- tetragonal La2TiInO6 (space group P4/mmm, tetragonal): GGA-PBEsol (remark: doubtful) DOS near EF (about ±0.2 eV) 0.435 states/eV per atom
- rhombohedral Ti5CN4 (space group R-3m, rhombohedral), (11-20) in-plane biaxial strain of -2%: GGA-PBEsol DOS near EF (about ±0.2 eV) 0.365 states/eV per atom, E_strained − E_unstrained 15.04 meV atom⁻¹, mean in-plane stress (negative in compression) -13.01 GPa
- orthorhombic TiVO4 (space group Cmmm, orthorhombic), ε_[010] = -2%, uniaxial: RPBE DOS near EF (about ±0.2 eV) 0.560 states/eV per atom, spin polarization near the Fermi level 99.96 %, largest local magnetic moment (spin contribution) 0.958 μB
- cubic Ru2FeSn (space group Fm-3m, cubic): GGA-PBEsol DOS near EF (about ±0.2 eV) 0.597 states/eV per atom, avg. Fermi velocity vF 3.561 10⁵ m/s, spin polarization near the Fermi level 56.74 %, largest local magnetic moment (spin contribution) 3.103 μB; vs measured: ordered moment 3.16 μB (for Fe, at 15 K, by neutron diffraction, on a powder)
- LuCuSn (space group P63mc), -0.8% biaxial strain in the (10-10) plane: GGA-PBEsol DOS near EF (about ±0.2 eV) 0.160 states/eV per atom, E_strained − E_unstrained 1.585 meV atom⁻¹, mean in-plane stress (negative in compression) -1.395 GPa
- tetragonal Ag3Co3Sn2 (space group P4mm, tetragonal): r²SCAN DOS near EF (about ±0.2 eV) 0.621 states/eV per atom, spin polarization near the Fermi level -57.16 %, largest local magnetic moment (spin contribution) 1.915 μB
- tetragonal Ni2PtCuAl2 (space group P-4m2, tetragonal), under 10 GPa pressure: r²SCAN DOS near EF (about ±0.2 eV) 0.559 states/eV per atom
- hexagonal NbAs (space group P63/mmc, hexagonal): TPSS DOS near EF (about ±0.2 eV) 0.375 states/eV per atom, avg. Fermi velocity vF 2.983 10⁵ m/s
- orthorhombic PtPb4 (space group Ccce, orthorhombic), at the lattice parameters of PtSn4: GGA-PBE DOS near EF (about ±0.2 eV) 0.442 states/eV per atom
- tetragonal SrGe2 (space group I4/mmm, tetragonal): optB88-vdW DOS near EF (about ±0.2 eV) 0.502 states/eV per atom, avg. Fermi velocity vF 4.741 10⁵ m/s, c11 44.76 GPa, c12 20.16 GPa, c13 2.53 GPa, c33 128.2 GPa
- rhombohedral MgSnBi2 (space group R3m, rhombohedral): GGA-PBE DOS near EF (about ±0.2 eV) 0.203 states/eV per atom, avg. Fermi velocity vF 3.993 10⁵ m/s
- cubic PtSb (space group Fm-3m, cubic): GGA-PBEsol DOS near EF (about ±0.2 eV) 0.468 states/eV per atom, avg. Fermi velocity vF 11.51 10⁵ m/s, isotropic shear modulus μ (Hill approximation) 33.91 GPa, Young's modulus (Voigt–Reuss–Hill average) 94.22 GPa, ΔE relative to P63/mmc 142.3 meV atom⁻¹, Voigt-Reuss-Hill Poisson ratio ν_VRH 0.389